Computed values

Calculations on monoclinic CsK₂Cr₃Te₆ (space group C2/m) (ferromagnetically ordered) with r2SCAN meta-GGA yield a magnetization M of 0.75 Bohr magnetons per atom. Calculations on trigonal SrBi₂O₆ (space group P3̄1m) with DD-RSH-CAM yield a theoretical VBM–CBM gap of 4.00 eV. Experiment gives SrBi2O6 (P-31m) an optical gap of 1.93 eV (diffuse reflectance). Calculations on tetragonal SrSc₂InGe (space group I4mm) with r2SCAN+rVV10 yield a theoretical VBM–CBM gap of 0.00 eV. With DFT (PBEsol), we obtain for HgAl2Te4 (space group P-42m) a Voigt–Reuss–Hill shear modulus of 16.38 GPa, a modulus of elasticity (Hill average) of 42.27 GPa, a stiffness matrix element C11 of 50.15 GPa, a stiffness matrix element C12 of 34.72 GPa and a stiffness matrix element C13 of 23.02 GPa. With r2SCAN+D3(BJ), we obtain for rhombohedral LuRbO₂ (space group R3̄m) (same cell size and shape as LuAuO₂) a theoretical VBM–CBM gap of 0.35 eV. Calculations on UCo4Sn (space group F-43m) with PBEsol+SOC yield an electronic DOS in a window of about ±0.2 eV centered on the Fermi energy of 1.222 states/eV per atom. Calculations on monoclinic C₆H₂F₄O₂ (space group P2₁/c) (at 0.5 GPa) with r2SCAN+D3(BJ) yield a CBM effective mass of 0.61 m0. With DFT (PBEsol), we obtain for rhombohedral In₂CO (space group R3̄m) (under biaxial strain of -0.8% in the (0001) plane) an electronic DOS in a window of about ±0.2 eV centered on the Fermi energy of 0.135 states/eV per atom, an E(ε) − E(0) of 1.701 meV/atom and an average in-plane stress (σ_xx + σ_yy)/2 (tensile > 0) of -2.116 GPa. With r2SCAN meta-GGA, we obtain for monoclinic Cr₂Pd₃Pt₅ (space group Pm) (AFM stacking of FM (001) layers) an atomic volume of 14.9 Å³/atom. Calculations on rhombohedral ZnSe (space group R3m) with DFT (PBEsol) yield a Debye temperature from elastic wave velocities of 272.1 K. When ZnSe (F-43m) is measured, the Debye temperature is 289 K (calorimetric, low-temperature heat capacity). Calculations on triclinic C₁₀H₇Sb₃ (space group P1̄) with rVV10 (remark: doubtful) yield a hole effective mass m_h* harmonically averaged over directions of 0.714 m0. With DFT-LDA, we obtain for Ba2SrCaS4 (space group P2/m) a hole effective mass m_h* harmonically averaged over directions of 0.537 m0. Calculations on monoclinic SeOCl₂ (space group P2₁/m) with HSE06+D3(BJ) yield an onset energy of strong light absorption (abs. coeff. 10/μm) of 4.531 eV, a 589 nm reflectivity of 11.10 %, a RI at 589 nm of 2.000, an extinction coefficient k at 589 nm of 0.000, a RI at 193 nm of 1.492 and an extinction coefficient k at 193 nm of 1.094. Calculations on TiSn3S6Te2 (space group P3m1) with r2SCAN-L yield an electronic DOS in a window of about ±0.4 eV centered on the Fermi energy of 0.283 states/eV per atom. Calculations on chalcopyrite CuGaSe2 (space group I-42d) with HSE06 hybrid DFT yield a theoretical VBM–CBM gap of 1.38 eV. Measurements on CuGaSe2 (I-42d) find a band gap of 1.63 eV (chalcopyrite, 298 K). With DFT (PBEsol), we obtain for triclinic CuFeCl₃I (space group P1) (remark: not the ground state) a magnetization M of 0.83 Bohr magnetons per atom.